DFT results

compound, symmetry, system, lab value, method, remark, result
Ir, -, -, -, PW91, -, N(E) within ~0.4 eV of EF 0.988 states/eV per atom
TaNbTiCN₂, P1, periodic 2/2 multilayer, -, optB88-vdW, -, N(E) within ~0.4 eV of EF 0.443 states/eV per atom
NiB, Pnma, -, -, revPBE, -, N(E) within ~0.4 eV of EF 0.413 states/eV per atom
Ni₄SbPAs₂, Pmm2, periodic 1/1 multilayer, -, r2SCAN, -, N(E) within ~0.4 eV of EF 0.498 states/eV per atom
Li₄ZnFeO₄, P-3m1, periodic 1/1 multilayer, -, PBEsol, doubtful, N(E) within ~0.4 eV of EF 0.177 states/eV per atom; spin polarization ratio near the Fermi energy -100 %; largest atomic spin magnetic moment 3.533 Bohr magnetons
TiSiGe₂, P-4m2, periodic 2/2 multilayer, -, r2SCAN, -, N(E) within ~0.4 eV of EF 0.293 states/eV per atom
FeCoNi, P3m1, -, -, PBEsol, -, N(E) within ~0.4 eV of EF 1.249 states/eV per atom; spin polarization ratio near the Fermi energy -45.66 %; largest atomic spin magnetic moment 2.347 Bohr magnetons
TaNbSeSTe₂, P3m1, periodic 1/1 multilayer, -, r²SCAN+D3(BJ), "doubtful: the average over energy may be far from the value at the Fermi level itself, and can even change the other way", N(E) within ~0.4 eV of EF 0.693 states/eV per atom
Ag, -, -, plasma energy 9.2 eV (optical constants), TPSS, -, N(E) within ~0.4 eV of EF 0.272 states/eV per atom; direction-averaged Drude plasma frequency 8.975 eV; orientationally averaged ρλ figure of merit 8.704 10⁻¹⁶ Ω m²
ZrTi2VSi2Ge2, Pmm2, 1 + 1 superlattice, -, RPBE, -, N(E) within ~0.4 eV of EF 0.658 states/eV per atom
InGaPSb, P3m1, -, -, LDA, -, N(E) within ~0.4 eV of EF 0.181 states/eV per atom
A15 Nb₃Sn, -, -, -, PBEsol, doubtful, N(E) within ~0.4 eV of EF 1.075 states/eV per atom
WFe₂Al, Fm-3m, -, -, PBE, -, N(E) within ~0.4 eV of EF 0.689 states/eV per atom; spin polarization ratio near the Fermi energy 69.89 %; largest atomic spin magnetic moment 0.519 Bohr magnetons
NbWS3Te, P3m1, 1 + 1 superlattice, -, rev-vdW-DF2, doubtful, N(E) within ~0.4 eV of EF 0.513 states/eV per atom
NbC, P-6m2, -, -, PBE, -, N(E) within ~0.4 eV of EF 0.760 states/eV per atom
SnPbSi2CGe3, Pmm2, 1 + 1 superlattice, -, LDA, -, N(E) within ~0.4 eV of EF 0.314 states/eV per atom
Cu₃RhN, Pm-3m, -, -, PBE, doubtful, N(E) within ~0.4 eV of EF 0.653 states/eV per atom; spin polarization ratio near the Fermi energy -20.44 %
ZrSnSe₂S₂, Cm, periodic 1/1 multilayer, -, LDA (VWN), -, N(E) within ~0.4 eV of EF 0.203 states/eV per atom
MnP-type PdGe, Pnma, -, -, MS2, -, N(E) within ~0.4 eV of EF 0.288 states/eV per atom
ZrN, P6₃/mmc, -, -, optB88-vdW, -, N(E) within ~0.4 eV of EF 0.279 states/eV per atom
L10 CuNi, P4/mmm, periodic 1/1 multilayer, -, LDA, doubtful, N(E) within ~0.4 eV of EF 1.062 states/eV per atom
In₂AlGaN₂As₂, Pmm2, periodic 2/2 multilayer, -, PBE, -, N(E) within ~0.4 eV of EF 0.242 states/eV per atom
Ta₂Nb₂Si₃Ge, Pm, -, -, LDA+SOC, -, N(E) within ~0.4 eV of EF 0.439 states/eV per atom
L10 CoPt, P4/mmm, periodic 1/1 multilayer, "CoPt (P4/mmm): ordered moment 1.7 μB (for Co, on a powder)", rSCAN, -, N(E) within ~0.4 eV of EF 0.884 states/eV per atom; spin polarization ratio near the Fermi energy -65.26 %; largest atomic spin magnetic moment 2.166 Bohr magnetons
Zr₆AlSn, Pm-3, -, -, r2SCAN, -, N(E) within ~0.4 eV of EF 1.162 states/eV per atom
Pt2Pd3, Immm, -, -, PBEsol, doubtful, N(E) within ~0.4 eV of EF 1.601 states/eV per atom
HfTiC₂, P4/mmm, -, -, PBE, -, N(E) within ~0.4 eV of EF 0.159 states/eV per atom
Ta₂ZrNbSi₃Ge, Pm, periodic 2/2 multilayer, -, LDA, -, N(E) within ~0.4 eV of EF 0.510 states/eV per atom
SrNaInHg, P4/nmm, periodic 1/1 multilayer, -, PBE, -, N(E) within ~0.4 eV of EF 0.651 states/eV per atom
Ni₂SnBi, P-3m1, periodic 4/4 multilayer, -, PBEsol, -, N(E) within ~0.4 eV of EF 0.549 states/eV per atom